DFT results

Formula, Symmetry, System, Theory, Volume [Å³ per atom], experiment
Cs2NaLuCl6 double perovskite, Fm-3m, -, DFT (PBE), 31.7, -
rhombohedral La2 Ni1 S6 Zn1, "R3̄, No. 148", under biaxial strain of +3% in the (0001) plane, SevenNet-0 (machine-learned potential), 20.4, -
orthorhombic Si2 V1 W1, "Pmm2, No. 25", under biaxial strain of +1.2% in the (010) plane, r2SCAN+rVV10, 13.9, -
hexagonal Cd1 Pb1 S1 Se1, "P6̄m2, No. 187", under 3 GPa, PBE+D3(BJ), 29.3, -
monoclinic ordered Si₀.₅Ge₀.₅, "Cm, No. 8", -, r2SCAN meta-GGA, 21.3, -
HgAg6Cl8, Fm-3m, -, GFN1-xTB (tight binding), 22.9, -
orthorhombic Al1 Co1 Nb1, "Amm2, No. 38", under uniaxial strain of +0.5% in the [010] direction, PET-OMat-S (machine-learned potential), 14.2, -
matlockite PbFCl, -, under biaxial strain of +3% in the (001) plane, DFT (PBE), 21.5, unstrained PbFCl (P4/nmm): volume = 20.40 Å³/atom (diffraction)
tetragonal Br1 I2 K3, "P4/mmm, No. 123", -, PET-OMAD-S (machine-learned potential), 35.4, -
cubic ordered Si₀.₆₂₅Ge₀.₃₇₅, "P4̄3m, No. 215", under 1 GPa, PET-MAD-S 1.6 (machine-learned potential), 20.8, -
cinnabar-type HgSe, P3121, +3% biaxial strain in the (10-10) plane, r2SCAN+D3(BJ), 27.3, unstrained HgSe (F-43m): volume = 28.15 Å³/atom (diffraction)
trigonal Mo1 Re1 S3 Se1, "P3m1, No. 156", under biaxial strain of -1% in the (0001) plane, PBE+D3(BJ), 17.3, -